Computed values

r²SCAN predicts that the orthorhombic V₂₀Si₄C₇As(001) surface (Cmm2) has a γ_surf of 2.4 J/m2.

r2SCAN+rVV10 gives hexagonal Ba₃OsN₃ (P6₃/m) a density ρ of 6.68 g cm⁻³.

DD-r2SCANH with spin-orbit coupling gives monoclinic YSbSe₃ (P2₁/m) a calculated band-gap energy of 1.5 eV.

r²SCAN gives NbN (Fm-3m) (no spin) a V/N of 11 Å³ per atom. Experimentally, NbN (Fm-3m) has a volume of 10.50 Å³/atom (diffraction).

r2SCAN+rVV10 predicts that rhombohedral Sn₄As₃ (R-3m) has a V/N of 25 Å³ per atom. In experiments on it, the volume is 24.76 Å³/atom (diffraction).

r²SCAN predicts that tetragonal Sr₁₆LaY₇Ta₈O₄₈ (I4/m) has an enthalpy of formation of -3.4 eV per atom.

r2SCAN, from the Fermi surface predicts that tetragonal UNiIr₂ (P4/mmm) has a mean plasma frequency of 3.20 eV.

r2SCAN+rVV10 predicts that InZr2S4 (Cm) has an enthalpy of formation of -1.5 eV per atom.

r²SCAN predicts that a neutral N vacancy in TiMoN2 (Pnma) has a total magnetic moment change ΔM upon vacancy formation of 0.00 μB.

r2SCAN+U predicts that spherocobaltite (cobaltous carbonate) has a bulk modulus K of 134 GPa. Measurements on it find a bulk modulus of 125 GPa (calcite structure, powder, 300 K, high-pressure energy-dispersive XRD).

HSE06 predicts that rocksalt magnesium monosulfide has a calculated band-gap energy of 3.8 eV.

r²SCAN gives orthorhombic Hf₃Co (Cmcm) an enthalpy of formation of -0.2 eV per atom.

r2SCAN+rVV10 predicts that antiperovskite Mg₃AsN (Pm-3m) has a shear modulus of elasticity of 82 GPa and a modulus of elasticity of 192 GPa.

r2SCAN+D4 predicts that orthorhombic LaSe₂S (Cmcm) has a sliding barrier ΔE_slide of 2.64 meV Å⁻² and an energy barrier for interlayer sliding at the more resistant gap if two exist of 2.64 meV Å⁻².

r²SCAN predicts that SrMg5Cu2 (Immm) has a density ρ of 3.08 g cm⁻³, an energy relative to competing phases of 45 meV/atom and a total density of states (TDOS) at EF of 0.52 per eV per atom.

r²SCAN gives tetragonal Cs₂KZrOF₅ (I4mm) a V/N of 20 Å³ per atom.

DD-r2SCANH with spin-orbit coupling predicts that Ba2Cu2S3 (C2/m) has a calculated band-gap energy of 1.7 eV.

r²SCAN gives Nb7B6C3 (Cmmm) a magnetization M of 0.0 μ_B/atom.

r2SCAN+U predicts that triclinic Lu₂₄Cu₇MoO₄₈ (P1) (remark: the magnetic order is undecided) has a magnetization M of 0.0 μ_B/atom.

PBEsol gives Ta2VO6 (P42/mnm) an enthalpy of formation of -2.7 eV per atom.

r2SCAN0 predicts that triclinic Ba₇PdAl₁₆O₃₂ (P1) has a calculated band-gap energy of 4.0 eV.

r²SCAN gives a dilute solid solution of niobium in monoclinic HfTiC (C2/m) a solution energy of Nb of 0.25 eV, a Nb solution enthalpy at saturation of 0.25 eV and a V(cell with one Nb solute) − V(pristine cell) of -3.0 Å3.

r²SCAN predicts that the (11-26) surface of PrMg2Ni7Al2 (R-3m) (no spin) has a work function φ of 3.9 eV.

r²SCAN gives the hexagonal dihafnium selenide(0001) surface (P6₃/mmc) a γ_surf of 1.3 J/m2.